LDA gives fcc Co (-1.5% uniaxial deformation along [110]) a V/N of 10 Å³/atom. In experiments on unstrained Co (Fm-3m), the volume is 11.13 Å³/atom (291 K, diffraction).
SCAN predicts that marcasite-type CrSb2 (remark: doubtful: it includes the strain energy of another functional's geometry) has a formation enthalpy of 0.0 eV atom⁻¹.
PBE+D3(BJ) gives MoTaS4 in No. 187 a V/N of 18 Å³/atom.
PBE gives LiAu in No. 221 (in the unit cell of LiHg) an average nearest-neighbor distance of 2.888 Å and an average distance from the Au site to its 8 nearest neighbors of 2.888 Å.
r2SCAN gives NiAs-type MgTe in No. 194 a hole effective mass m_h* harmonically averaged over directions of 0.336 m0.
PBE gives AgIn2 in No. 160 (external pressure of 1.5 GPa) a relative change in volume ΔV/V_0 of -3.229 %.
PET-OMat-S (machine-learned potential) predicts that InGaN2 in No. 156 (biaxially strained by +2% in the (10-10) plane, cell otherwise fixed) (remark: without LO-TO splitting) has a highest phonon wavenumber at q = 0 (without LO–TO splitting) of 585 cm-1.
PET-OMat-S (machine-learned potential) gives In4Ga3As3Sb4 in No. 8 (external pressure of 3 GPa) a V/N of 29 Å³/atom.
PBEsol gives GaAlP2 in Pmn21 (-1.5% biaxial strain in the (001) plane) a maximum distance from Al to its first-shell neighbors of 2.354 Å and a strain along the (001) plane normal of 1.424 %.
PBE gives SrZrSi2 in Amm2 (+1% biaxial strain in the (001) plane) (remark: doubtful: it includes the strain energy of another functional's geometry) a strain energy of -0.979 meV per atom.
PBEsol predicts that LaScTa2O8 in No. 8 (biaxial ε_∥ = +0.75%, (001) plane) has a calculated direct band gap of 3.733 eV.
PBE gives GaP in No. 216 (in the unit cell of InP) a calculated band gap of 0.0 eV. In the lab, unstrained GaP (phase not stated) shows a band gap of 2.26 eV (indirect, approximate).